compound	symmetry	case	method	remark	top zone-centre optical mode [cm-1]	measured
trigonal RuHfI6	P-31m	+1.5% biaxial strain in the (0001) plane, other dimensions held	LDA	without LO-TO splitting	214	-
orthorhombic Al3La2C	Imm2	-	PBEsol	without LO-TO splitting	589	-
orthorhombic PtHfSi	Imm2	-	r2SCAN	without LO-TO splitting	403	-
ZrInSeS	R3m	-	MACE-MPA-0 (machine-learned potential)	without LO-TO splitting	268	-
orthorhombic CuBa2S3	Immm	-	HSE12	without LO-TO splitting	296	-
hexagonal Co3N (tricobalt nitride)	P6_322	-1.5% biaxial strain in the (11-20) plane	PET-OMat-S (machine-learned potential)	without LO-TO splitting	570	-
BBr3	P63/m	-	PBEsol+D3	without LO-TO splitting	790	-
rhombohedral In4S3SeTe2	R3m	on the lattice of Sb4S3SeTe2	r2SCAN+D3(BJ)	without LO-TO splitting	253	-
rhombohedral Bi2AlIn	R3m	-	r2SCAN	without LO-TO splitting	288	-
tetragonal MnBaGe	P4/nmm	-	PET-OMat-S (machine-learned potential)	without LO-TO splitting	241	-
trigonal Ga3AlP4	P3m1	+1.8% shear strain between [0001] and [1-100]	GFN1-xTB (tight binding)	without LO-TO splitting	383	-
tetragonal BiIr2Ti2Sb	P-4m2	on the lattice of Hf2Ir2BiSb	PET-OMAD-S (machine-learned potential)	without LO-TO splitting	234	-
orthorhombic Na3PS4 (sodium thiophosphate)	Pmn2_1	on the lattice of Ag3PS4	HSE06	without LO-TO splitting	601	unstrained Na3PS4 (P-421c): highest zone-centre phonon 570 cm⁻¹ (powder, 100 K, Raman)
tetragonal NbAgRb2O4	I-42m	-	r2SCAN	without LO-TO splitting	803	-
A15 IrV3	-	+3% uniaxial strain along [001]	HSE06	without LO-TO splitting	320	-
Cu3N	Pm-3m	-	AM05	without LO-TO splitting	669	Cu3N (cubic anti-ReO3, Pm-3m): highest zone-centre phonon 629.1 cm⁻¹ (film, FTIR reflectivity and transmissivity)
monoclinic Ca4H6BrCl	C2/m	+1.5% biaxial strain in the (010) plane, other dimensions held	PBEsol	without LO-TO splitting	1097	-
tetragonal WO3 (tungsten trioxide)	P-42_1m	-1.5% biaxial strain in the (100) plane	PET-OMat-S (machine-learned potential)	doubtful; without LO-TO splitting	990	-
tetragonal YbCs2Cl4	I4/mmm	+1.5% biaxial strain in the (001) plane, other dimensions held	SevenNet-0+D3(BJ) (machine-learned potential)	without LO-TO splitting	219	-
rhombohedral Zn4HgSe2Te3	R3m	-1.2% uniaxial strain along [11-20]	Stillinger-Weber (force field)	without LO-TO splitting	316	-
tetragonal ZrY2MgN4	I-42m	on the lattice of MgIn2ZrN4	r2SCAN+D3(BJ)-ATM	without LO-TO splitting	729	-
trigonal PtHf3S3Se5	P3m1	-1% biaxial strain in the (0001) plane	r2SCAN+rVV10	without LO-TO splitting	327	-
hexagonal Zn6ZrLa	P-6m2	-	MACE-MPA-0 (machine-learned potential)	without LO-TO splitting	175	-
PtSi2	Pnnm	-	PBEsol	without LO-TO splitting	453	-